Calculated properties

Crystal, Symmetry, System, Functional, Result, lab value
ClKPTi, #160, -, DFT (PBEsol), unit-cell parameter a 3.699 angstrom; c-axis lattice parameter 22.01 angstrom; ρ 2.930 g cm⁻³; mean distance to the closest neighbouring atom 2.665 angstrom; min. Cl–1NN distance 2.744 angstrom; maximum first-shell bond length around chlorine 2.744 angstrom, -
BeAl, P-6m2, at 4 GPa, DFT-LDA, unit-cell parameter a 2.652 angstrom; c-axis lattice parameter 3.883 angstrom; ρ 2.527 g cm⁻³; mean distance to the closest neighbouring atom 2.473 angstrom; min. Be–1NN distance 2.473 angstrom; maximum first-shell bond length around beryllium 2.652 angstrom, -
Cd2SSe, #156, -, DFT (PBE), unit-cell parameter a 4.291 angstrom; c-axis lattice parameter 7.007 angstrom; ρ 4.992 g cm⁻³; mean distance to the closest neighbouring atom 2.600 angstrom; min. Cd–1NN distance 2.572 angstrom; maximum first-shell bond length around cadmium 2.689 angstrom, -
L10 MnGa, P4/mmm, +1.5% biaxial strain in the (001) plane, DFT (PBEsol), unit-cell parameter a 2.727 angstrom; c-axis lattice parameter 3.508 angstrom; ρ 7.933 g cm⁻³; mean distance to the closest neighbouring atom 2.607 angstrom; min. Mn–1NN distance 2.607 angstrom; maximum first-shell bond length around manganese 2.727 angstrom, -
SbScSeTe2, -, sheet, r2SCAN meta-GGA, unit-cell parameter a 4.148 angstrom; mean distance to the closest neighbouring atom 2.862 angstrom; geometric thickness (center to center of the outermost atoms) 6.951 angstrom; min. Sb–1NN distance 2.795 angstrom; maximum first-shell bond length around antimony 2.795 angstrom, -
In2Te5, #87, +0.75% uniaxial strain parallel to [001], DFT (PBEsol), unit-cell parameter a 7.975 angstrom; c-axis lattice parameter 7.347 angstrom; ρ 6.167 g cm⁻³; mean distance to the closest neighbouring atom 2.859 angstrom; min. In–1NN distance 2.832 angstrom; maximum first-shell bond length around indium 2.832 angstrom, -
InO3Sc, #161, "biaxial ε∥ = -2%, (0001) plane", DFT (PBEsol), unit-cell parameter a 5.293 angstrom; c-axis lattice parameter 14.71 angstrom; ρ 5.798 g cm⁻³; mean distance to the closest neighbouring atom 2.049 angstrom; min. O–1NN distance 2.034 angstrom; maximum first-shell bond length around oxygen 2.255 angstrom, -
CdZnSiO4, Imma, -, DFT (PBEsol), unit-cell parameter a 5.835 angstrom; lattice constant b 5.917 angstrom; c-axis lattice parameter 8.862 angstrom; ρ 5.859 g cm⁻³; mean distance to the closest neighbouring atom 1.887 angstrom, -
CGeSi2, #156, "biaxial ε∥ = -0.5%, (0001) plane", DFT (PBEsol), unit-cell parameter a 3.361 angstrom; c-axis lattice parameter 18.11 angstrom; ρ 3.960 g cm⁻³; mean distance to the closest neighbouring atom 2.051 angstrom; min. C–1NN distance 1.894 angstrom; maximum first-shell bond length around carbon 2.015 angstrom, -
Ba2InNbO6, P4/mmm, -, DFT (PBE), unit-cell parameter a 4.170 angstrom; c-axis lattice parameter 8.523 angstrom; ρ 6.481 g cm⁻³; mean distance to the closest neighbouring atom 2.200 angstrom; min. In–1NN distance 2.085 angstrom; maximum first-shell bond length around indium 2.321 angstrom, -
MoS6W, #38, "biaxial ε∥ = +3%, (001) plane", rVV10, unit-cell parameter a 4.790 angstrom; lattice constant b 4.508 angstrom; c-axis lattice parameter 16.77 angstrom; ρ 4.329 g cm⁻³; mean distance to the closest neighbouring atom 2.267 angstrom; min. W–1NN distance 2.139 angstrom, -
In2STe, #166, -, DFT (PBE), unit-cell parameter a 4.249 angstrom; c-axis lattice parameter 20.66 angstrom; ρ 6.002 g cm⁻³; mean distance to the closest neighbouring atom 2.950 angstrom; min. Te–1NN distance 3.103 angstrom; maximum first-shell bond length around tellurium 3.103 angstrom, -
Ba2Fe3LaO9, #164, -, DFT-LDA, unit-cell parameter a 5.425 angstrom; c-axis lattice parameter 6.612 angstrom; ρ 7.144 g cm⁻³; mean distance to the closest neighbouring atom 2.067 angstrom, -
SnSi9C2, Cm, -3% uniaxial strain along [010], DFT (PBEsol), unit-cell parameter a 12.27 angstrom; lattice constant b 3.482 angstrom; c-axis lattice parameter 10.45 angstrom; ρ 3.237 g cm⁻³; mean distance to the closest neighbouring atom 2.078 angstrom; min. C–1NN distance 1.911 angstrom, -
BaBiLi, #187, -, DFT (PBEsol), unit-cell parameter a 4.857 angstrom; c-axis lattice parameter 4.787 angstrom; ρ 5.998 g cm⁻³; mean distance to the closest neighbouring atom 3.098 angstrom, -
O2Si, #15, -, DFT (PBEsol), unit-cell parameter a 8.886 angstrom; lattice constant b 4.954 angstrom; c-axis lattice parameter 8.888 angstrom; ρ 2.201 g cm⁻³; mean distance to the closest neighbouring atom 1.615 angstrom; lattice parameter β (conventional cell) 112.1 deg, O2Si (hexagonal quartz-like): density = 2.65 g/cm³
CaCl2H2K2, #123, -, PBE+D3(BJ), unit-cell parameter a 4.410 angstrom; c-axis lattice parameter 9.297 angstrom; ρ 1.756 g cm⁻³; mean distance to the closest neighbouring atom 2.621 angstrom, -
V2CN, P4/mmm, at 8 GPa, DFT (PBEsol), unit-cell parameter a 2.874 angstrom; c-axis lattice parameter 4.066 angstrom; ρ 6.321 g cm⁻³; mean distance to the closest neighbouring atom 2.033 angstrom; mean V-site bond distance (CN = 6) 2.033 angstrom, -
PbS2Zn, #187, -, rev-vdW-DF2, unit-cell parameter a 3.888 angstrom; c-axis lattice parameter 16.95 angstrom; ρ 5.039 g cm⁻³; mean distance to the closest neighbouring atom 2.479 angstrom, -
MoSSe3Ta, #156, "biaxial ε∥ = +1%, (0001) plane", PBE+D3(BJ), unit-cell parameter a 3.354 angstrom; c-axis lattice parameter 12.44 angstrom; ρ 7.480 g cm⁻³; mean distance to the closest neighbouring atom 2.524 angstrom; min. Ta–1NN distance 2.465 angstrom; maximum first-shell bond length around tantalum 2.595 angstrom, -
AsCdClHg, #156, P = 0.5 GPa, DFT (PBE), unit-cell parameter a 4.506 angstrom; c-axis lattice parameter 7.045 angstrom; ρ 5.675 g cm⁻³; mean distance to the closest neighbouring atom 2.630 angstrom, -
HfO6Pb2Ti, #99, "biaxial ε∥ = +1%, (001) plane", DFT (PBEsol), unit-cell parameter a 5.680 angstrom; c-axis lattice parameter 4.145 angstrom; ρ 9.148 g cm⁻³; mean distance to the closest neighbouring atom 2.049 angstrom; min. Ti–1NN distance 1.761 angstrom; maximum first-shell bond length around titanium 1.978 angstrom, -
BP2Sb, #156, -, rev-vdW-DF2, unit-cell parameter a 3.367 angstrom; c-axis lattice parameter 24.43 angstrom; ρ 4.039 g cm⁻³; mean distance to the closest neighbouring atom 2.208 angstrom; min. P–1NN distance 1.944 angstrom; maximum first-shell bond length around phosphorus 2.557 angstrom, -
I2O2SrZr, #99, -, PBE+D3(BJ), unit-cell parameter a 3.852 angstrom; c-axis lattice parameter 9.360 angstrom; ρ 5.557 g cm⁻³; mean distance to the closest neighbouring atom 2.570 angstrom, -
CdClCsI2, #47, "biaxial ε∥ = -1%, (010) plane", DFT (PBE), unit-cell parameter a 4.442 angstrom; lattice constant b 5.304 angstrom; c-axis lattice parameter 8.176 angstrom; ρ 4.608 g cm⁻³; mean distance to the closest neighbouring atom 3.077 angstrom; min. Cs–1NN distance 4.003 angstrom, -
NbWO5, I4mm, at 1.5 GPa, DFT (PBEsol), unit-cell parameter a 5.235 angstrom; c-axis lattice parameter 9.252 angstrom; ρ 4.672 g cm⁻³; mean distance to the closest neighbouring atom 1.867 angstrom; min. Nb–1NN distance 1.893 angstrom; maximum first-shell bond length around niobium 1.930 angstrom, -
Cr3O6Ti, #146, -, DFT (PBEsol), unit-cell parameter a 4.885 angstrom; c-axis lattice parameter 13.82 angstrom; ρ 5.229 g cm⁻³; mean distance to the closest neighbouring atom 1.948 angstrom; min. Cr–1NN distance 1.947 angstrom; maximum first-shell bond length around chromium 2.012 angstrom, -
HfSi4V, #38, -, DFT (PBE), unit-cell parameter a 3.605 angstrom; lattice constant b 3.567 angstrom; c-axis lattice parameter 13.80 angstrom; ρ 6.399 g cm⁻³; mean distance to the closest neighbouring atom 2.521 angstrom; min. V–1NN distance 2.580 angstrom, -
Ge2Ni3RuSi2, #6, "biaxial ε∥ = -2%, (001) plane", DFT (PBEsol), unit-cell parameter a 5.377 angstrom; lattice constant b 3.041 angstrom; c-axis lattice parameter 6.160 angstrom; ρ 7.890 g cm⁻³; mean distance to the closest neighbouring atom 2.319 angstrom; min. Ge–1NN distance 2.333 angstrom, -
GeSn5, #8, "biaxial ε∥ = +3.6%, (010) plane", DFT (PBEsol), unit-cell parameter a 24.32 angstrom; lattice constant b 4.701 angstrom; c-axis lattice parameter 7.682 angstrom; ρ 5.420 g cm⁻³; mean distance to the closest neighbouring atom 2.761 angstrom; min. Ge–1NN distance 2.688 angstrom, -
antiperovskite CCo3Mg, -, -, DFT (PBE), unit-cell parameter a 3.771 angstrom; ρ 6.598 g cm⁻³; mean distance to the closest neighbouring atom 2.042 angstrom, a = 3.802 Å (powder X-ray diffraction)
BaClF, #129, -, DFT (PBEsol), unit-cell parameter a 4.341 angstrom; c-axis lattice parameter 7.158 angstrom; ρ 4.722 g cm⁻³; mean distance to the closest neighbouring atom 2.803 angstrom; min. F–1NN distance 2.622 angstrom; maximum first-shell bond length around fluorine 2.622 angstrom, "a = 4.394 Å (PbFCl type), density = 4.51 g/cm³ (tetragonal, 291 K)"